DFT results

rock-salt barium selenide, at 1 GPa by GW (G₀W₀@PBE) → computed smallest direct gap 3.249 eV [expt.: BaSe (NaCl type, Fm-3m) at ambient pressure: smallest direct gap = 3.66 eV (single crystal, 2 K, direct gap at X point)]
AuCu3-type ScPd3 by PET-OMAD-S (machine-learned potential) → volume 15 Å³ per atom [expt.: volume = 15.79 Å³/atom (diffraction)]
Ba2CaN2 [I4/mmm] by DFT (PBEsol) → energy of formation -0.4 eV per atom
HfSiC2 [P3m1], -1.6% biaxial strain in the (0001) plane by DFT (PBEsol) (remark: doubtful) → hole mass (harmonic mean over directions) 0.500 m_e
2H-SiC [P63mc], started as wurtzite by DFT (PBEsol) → energy relative to the P63mc (form 1) structure 3.15 meV/atom
TiTaRuAl [P4mm] by PET-MAD-S 1.6 (machine-learned potential) (remark: without LO-TO splitting) → top optical phonon 312 cm⁻¹
SrRh2 [Fd-3m] by DFT (PBEsol) → bulk modulus 125 GPa
ZrNb2CN2 [I4/mmm] by PET-MAD-S 1.6 (machine-learned potential) (remark: without LO-TO splitting) → top optical phonon 617 cm⁻¹
LiRuGa2 [Fm-3m] by DFT (PBEsol) → energy of formation -0.3 eV per atom
B2 TiRu, +1% biaxial strain in the (110) plane by PET-OMat-S (machine-learned potential) → volume 15 Å³ per atom [expt.: unstrained TiRu (Pm-3m): volume = 14.47 Å³/atom (diffraction)]
ordered W0.5Mo0.5Ge0.5Si0.5 [Pmm2] by DFT (r2SCAN) → volume 15 Å³ per atom
InAl2N3 [P-3m1] by PBE0@PBE → computed band gap 4.6 eV